Simulation summary

formula, space group, system, experiment, functional, remark, result
Co2NiCu, Cm, -, -, EAM (force field), -, lowest q = 0 optical phonon frequency ν_opt (minus sign if imaginary) 127.8 cm^-1
Ge4Si, Imma, (001) plane strained biaxially by +3%, -, PBEsol, -, ⟨σ∥⟩ (tension positive) 3.588 GPa
CoTiAl, F-43m, -, -, SevenNet-l3i5 (machine-learned potential), without LO-TO splitting, ω_max(Γ) 345 cm^-1
CdMgTe2, R3m, -, -, RPBE, -, calculated lowest direct bandgap 1.531 eV
Ga2AlSbAs2, Cm, -, -, r2SCAN, -, formation energy -0.4 eV atom⁻¹
cesium lead iodide, Pm-3m, -, "CsPbI3 (Pnma): volume 44.39 Å³/atom (293 K, diffraction)", PET-OMat-S (machine-learned potential), -, average volume per atom 52 Å³/atom
Hf4ZrC2N3, Imm2, (001) plane strained biaxially by +0.5%, -, PBE+SOC, -, calculated bandgap 0.0 eV
MnS2, Pa-3, no spin, -, LDA, "doubtful: the average over energy may be far from the value at the Fermi level itself, and can even change the other way", D(E) averaged from about 0.4 eV below to about 0.4 eV above EF 1.390 states/eV per atom
Cu2SbBr, P3m1, -, -, PBE, -, D(E) averaged from about 0.2 eV below to about 0.2 eV above EF 0.285 states/eV per atom
zinc metasilicate, Imm2, input geometry with Cm symmetry, ZnSiO3 (C2/c): volume 11.05 Å³/atom (diffraction), MACE-MPA-0 (machine-learned potential), -, average volume per atom 9 Å³/atom
NbTiO4, Cmmm, -, -, PBE, -, lowest q = 0 optical phonon frequency ν_opt (minus sign if imaginary) 117.3 cm^-1
TaZn2, Cmmm, -1.6% uniaxial strain along [001], -, PBEsol, -, average volume per atom 15 Å³/atom